{"formula": "ordered Ga0.2Al0.8N", "sg": "Immm", "case": "at a pressure of 9 GPa", "xc": "G0W0+BSE", "RI at 589 nm (incl. excitons)": 2.296}
{"formula": "rock-salt OZn", "sg": "Fm-3m", "case": "-1.5% uniaxial deformation along [111]", "xc": "HSE06+BSE", "RI at 589 nm (incl. excitons)": 2.207, "measured": "unstrained OZn (zincite, P63mc): refractive index 2.008 (at 589 nm)"}
{"formula": "α-N4Si3", "case": "+4.5% (11-20) biaxial strain, out-of-plane dimension fixed", "xc": "HSE06+BSE", "RI at 589 nm (incl. excitons)": 2.142, "measured": "unstrained N4Si3 (α, P31c): refractive index 2.1 (single crystal)"}
{"formula": "HfO3Sn", "sg": "R3m", "xc": "HSE06+BSE", "RI at 589 nm (incl. excitons)": 2.540}
{"formula": "Br2I2K2Mg", "sg": "I4/mmm", "xc": "HSE06+BSE", "RI at 589 nm (incl. excitons)": 2.008}
{"formula": "RbNaS", "sg": "P4/nmm", "xc": "HSE06+BSE", "RI at 589 nm (incl. excitons)": 2.230}
{"formula": "ordered Al0.75Ga0.25N", "sg": "P-43m", "xc": "HSE06+BSE", "RI at 589 nm (incl. excitons)": 2.197}
{"formula": "rhombohedral perovskite AlLaO3", "case": "-1.2% uniaxial deformation along [1-100]", "xc": "HSE06+BSE", "RI at 589 nm (incl. excitons)": 2.153, "measured": "unstrained AlLaO3 (R-3c): refractive index 2 (at 1240 nm, spectroscopic ellipsometry)"}
{"formula": "3C-AlN", "case": "uniaxial ε_[001] = +4.5%, ε⊥ = 0", "xc": "G0W0+BSE", "RI at 589 nm (incl. excitons)": 2.206, "measured": "unstrained AlN (P63mc): refractive index 2.11 (at 1550 nm, 300 K)"}
{"formula": "BaMg2O3", "sg": "Immm", "case": "+0.8% (100) biaxial strain", "xc": "HSE06+BSE", "RI at 589 nm (incl. excitons)": 2.017}
{"formula": "B5N4P", "sg": "I-4", "case": "+1.6% uniaxial deformation along [001]", "xc": "HSE06+BSE", "RI at 589 nm (incl. excitons)": 2.405}
{"formula": "MgLu2SnO6", "sg": "R-3", "case": "on the lattice of MgLa2SnO6", "xc": "HSE06+BSE", "RI at 589 nm (incl. excitons)": 2.068}
{"formula": "ordered Si0.25Ge0.75O2", "sg": "P2", "xc": "HSE06+BSE", "RI at 589 nm (incl. excitons)": 1.950}
{"formula": "Sr2BiNbO6", "sg": "R-3", "case": "on the lattice of Ba2BiNbO6", "xc": "HSE06+BSE", "RI at 589 nm (incl. excitons)": 2.561}
{"formula": "BeS", "sg": "P42/mnm", "case": "+1% uniaxial strain along [001]", "xc": "HSE06+BSE", "RI at 589 nm (incl. excitons)": 2.384}
{"formula": "wurtzite GaN", "sg": "P63mc", "case": "uniaxial ε_[1-100] = +2.4%, ε⊥ = 0", "xc": "HSE06+BSE", "RI at 589 nm (incl. excitons)": 2.504, "measured": "unstrained GaN (wurtzite, P63mc): refractive index 2.33 (visible range)"}
{"formula": "w-BN", "case": "-3% uniaxial deformation along [11-20]", "xc": "G0W0+BSE", "RI at 589 nm (incl. excitons)": 2.185, "measured": "unstrained BN (zincblende, F-43m): refractive index 2.117 (visible range)"}
{"formula": "ordered Mg0.5Zn0.5O", "sg": "P4/nmm", "case": "at a pressure of 1.5 GPa", "xc": "HSE06+BSE", "RI at 589 nm (incl. excitons)": 1.996}
{"formula": "rock-salt BrNa", "sg": "Fm-3m", "xc": "HSE06+BSE", "RI at 589 nm (incl. excitons)": 1.886, "measured": "refractive index 1.64 (single crystal, at 589.3 nm)"}
{"formula": "Br2CaCs2I2", "sg": "I4/mmm", "xc": "HSE06+BSE", "RI at 589 nm (incl. excitons)": 1.952}
{"formula": "rock-salt OSr", "sg": "Fm-3m", "xc": "HSE06+BSE", "RI at 589 nm (incl. excitons)": 2.098, "measured": "refractive index 1.88 (rock-salt, at 535 nm)"}
{"formula": "GaLiO2", "sg": "I-42d", "xc": "HSE06+BSE", "RI at 589 nm (incl. excitons)": 1.878, "measured": "GaLiO2 (Pna21): refractive index 1.7343 (single crystal, at 600 nm, least principal value)"}
{"formula": "zinc-blende BP", "sg": "F-43m", "case": "-1.2% (111) biaxial strain", "xc": "G0W0+BSE", "RI at 589 nm (incl. excitons)": 3.209, "measured": "unstrained BP (F-43m): refractive index 3"}
{"formula": "LaYO3", "sg": "P21/m", "xc": "G0W0+BSE", "RI at 589 nm (incl. excitons)": 1.992}